DFT results

[r²SCAN] MnFe2MgN (P4/mmm): cell parameter a = 3.832 Å, cell parameter along the c axis = 4.109 Å, density = 5.639 g/cc, nearest-neighbor distance averaged over all atoms = 2.103 Å, mean interatomic distance between magnesium and its 12 nearest neighbouring atoms = 2.776 Å
[r²SCAN] Hg₆CdTe₇ (Cm, No. 8): cell parameter a = 8.054 Å, unit-cell edge length b = 4.650 Å, cell parameter along the c axis = 26.67 Å
[r²SCAN] RuAs3 (P-1): cell parameter a = 6.222 Å, unit-cell edge length b = 6.330 Å, cell parameter along the c axis = 8.641 Å, density = 7.385 g/cc, nearest-neighbor distance averaged over all atoms = 2.419 Å, shortest interatomic distance = 2.401 Å
[r²SCAN] Ru₇Nb₆Ta (P1̄, No. 2): cell parameter a = 4.389 Å, unit-cell edge length b = 5.456 Å, cell parameter along the c axis = 9.543 Å
[rVV10] Ge2SbSe3 (P-1), As substituting for Ge (3-fold site), 1 in 12: cell parameter a = 3.817 Å, unit-cell edge length b = 8.324 Å, cell parameter along the c axis = 10.31 Å, mean distance between the dopant and its 3 nearest neighbours = 2.528 Å, relative variation of the volume per atom = -0.315 %
[r2SCAN+D3(BJ)] 2H-niobium(IV) selenide, Te replacing Nb, on 1 of 8 sublattice sites: cell parameter a = 3.516 Å, cell parameter along the c axis = 12.85 Å, mean distance between the dopant and its 6 nearest neighbours = 2.765 Å, relative variation of the volume per atom = 3.108 %
[r²SCAN] InLaSr₂Te₄ (P2/m, No. 10), Se replacing Te (next to 2 In, 1 La and 3 Sr), on 1 of 16 sublattice sites: cell parameter a = 7.984 Å, unit-cell edge length b = 4.709 Å, cell parameter along the c axis = 8.288 Å, mean distance between the dopant and its 6 nearest neighbours = 3.239 Å, relative variation of the volume per atom = -0.980 %
[r²SCAN] Ta2NbRu2Cu (P4mm): cell parameter a = 3.046 Å, cell parameter along the c axis = 10.07 Å, density = 12.80 g/cc, nearest-neighbor distance averaged over all atoms = 2.694 Å, shortest interatomic distance = 2.652 Å
[PBEsol] AuScBaTe₃ (Cmcm, No. 63): cell parameter a = 4.332 Å, unit-cell edge length b = 14.60 Å, cell parameter along the c axis = 11.04 Å, density = 7.254 g/cc, nearest-neighbor distance averaged over all atoms = 2.887 Å, mean interatomic distance between scandium and its 6 nearest neighbouring atoms = 2.976 Å
[r²SCAN] Cu₂RhBa (R3m, No. 160): cell parameter a = 4.318 Å, cell parameter along the c axis = 16.18 Å
[r²SCAN] TiNiGe (P4/nmm), Nb substituting for Ti, 1 in 8: cell parameter a = 3.671 Å, cell parameter along the c axis = 6.227 Å, mean distance between the dopant and its 9 nearest neighbours = 2.701 Å, relative variation of the volume per atom = 0.446 %
[r²SCAN] Zr₂Sr₂Sb₂OF₂ (I4/mmm, No. 139): cell parameter a = 4.350 Å, cell parameter along the c axis = 20.49 Å, density = 5.612 g/cc, nearest-neighbor distance averaged over all atoms = 2.518 Å, shortest interatomic distance = 2.175 Å
[r²SCAN] Al₅Sc₄Ba (P4/mmm, No. 123): cell parameter a = 3.489 Å, cell parameter along the c axis = 17.82 Å, density = 3.461 g/cc, nearest-neighbor distance averaged over all atoms = 2.983 Å, shortest interatomic distance = 2.898 Å
[r²SCAN] Bi₂CuZr₆ (P6̄2m, No. 189): cell parameter a = 7.822 Å, cell parameter along the c axis = 3.813 Å
[PBEsol] InNi₂U₂ (P4/mbm, No. 127): cell parameter a = 7.443 Å, cell parameter along the c axis = 3.289 Å, density = 12.91 g/cc, nearest-neighbor distance averaged over all atoms = 2.737 Å, shortest interatomic distance = 2.692 Å [observed: a = 7.374 Å (X-ray diffraction)]
[r²SCAN] NiAs-type SnIr, Zr replacing Sn, doped with 12.5% zirconium: cell parameter a = 4.004 Å, cell parameter along the c axis = 5.627 Å, mean distance between the dopant and its 6 nearest neighbours = 2.759 Å, relative variation of the volume per atom = 0.626 %
[r²SCAN] VNaCs₂O₄ (P2₁/m, No. 11): cell parameter a = 6.054 Å, unit-cell edge length b = 6.165 Å, cell parameter along the c axis = 8.318 Å [observed: a = 8.399, b = 6.247, c = 6.148 Å (diffraction, on the paper's own axes)]
[r²SCAN] TaTi₄Ge₃ (I4/mcm, No. 140): cell parameter a = 9.993 Å, cell parameter along the c axis = 5.170 Å
[r²SCAN] GaAl5As2Sb4 (P3m1): cell parameter a = 4.234 Å, cell parameter along the c axis = 20.95 Å
[PBEsol] Cr₂Ti₂HfN₅ (R3m, No. 160), Sn replacing Ti (site 1 of 2), on 1 of 8 sublattice sites: cell parameter a = 3.042 Å, cell parameter along the c axis = 35.85 Å, mean distance between the dopant and its 6 nearest neighbours = 2.161 Å, relative variation of the volume per atom = 1.594 %
[r²SCAN] Zr₄Sc (C2/m, No. 12), Nb replacing Zr, on 1 of 24 sublattice sites: cell parameter a = 10.16 Å, unit-cell edge length b = 4.500 Å, cell parameter along the c axis = 7.187 Å, mean distance between the dopant and its 12 nearest neighbours = 3.161 Å, relative variation of the volume per atom = -0.880 %
[r²SCAN] Al₄CuNiCo₂ (Amm2, No. 38): cell parameter a = 4.081 Å, unit-cell edge length b = 5.623 Å, cell parameter along the c axis = 8.210 Å
[PBEsol] Fe2Pd8Ag, (100) film, about 13 Å thick (on the ordered crystal's own axes): cell parameter a = 3.875 Å, unit-cell edge length b = 6.162 Å, nearest-neighbor distance averaged over all atoms = 2.576 Å, geometric thickness (center to center of the outermost atoms) = 11.98 Å
[r²SCAN] TaCo3 (P63/mmc), Rh substituting for Co, 1 in 18: cell parameter a = 5.141 Å, cell parameter along the c axis = 4.136 Å, mean distance between the dopant and its 12 nearest neighbours = 2.584 Å, relative variation of the volume per atom = 1.515 %